[PBEsol+DMFT] ZrNbFe₂P₂ [Pmn2₁, No. 31]: long-time d-shell moment in the paramagnet (maximum over sites) = 0.223 μ_B, maximum instantaneous local moment of a d shell = 1.712 μ_B, m*/m_band = 1.296
[r²SCAN] Ba₇Al₁₀ [R3̄m, No. 166], substitutional Ge on the Al site (Ge_Al) (site 2 of 3), substituted fraction x = 1/20: substitution energy E_sub = -0.7 eV
[MS0] B2 Mo₀.₅W₀.₅ [Pm3̄m, No. 221]: electronic density of states near the Fermi level (within about 0.4 eV) = 0.496 states/eV per atom
[PBEsol] La₃Fe₂Sb₃O₁₄ [R3̄m, No. 166]: average volume per atom = 13 Å^3/atom
[HSE06] MgZr₂ [C2/m, No. 12]: electronic density of states near the Fermi level (within about 0.4 eV) = 0.481 states/eV per atom
[PBEsol] cubic antiperovskite Ca₃GeO, substitutional Pb on the Ca site (Pb_Ca), substituted fraction x = 1/21: calculated HOMO-LUMO energy gap ΔE_HL = 0.177 eV, calculated maximum gap around the Fermi energy = 0.222 eV [expt.: Ca3GeO (Imma): optical gap 0.8 eV (from a Tauc plot for a direct gap, at room temperature, by diffuse reflectance, on a pressed powder)]
[vdW-DF-cx] ordered LaP₀.₈Sb₀.₂(100) slab [C2/m, No. 12], slab thickness = 12.4 Å (remark: doubtful: it includes the strain energy of another functional's geometry): surface energy = 1.6 J/m²
[r²SCAN] Pd₄Au₃Al [Fmmm, No. 69]: average volume per atom = 16 Å^3/atom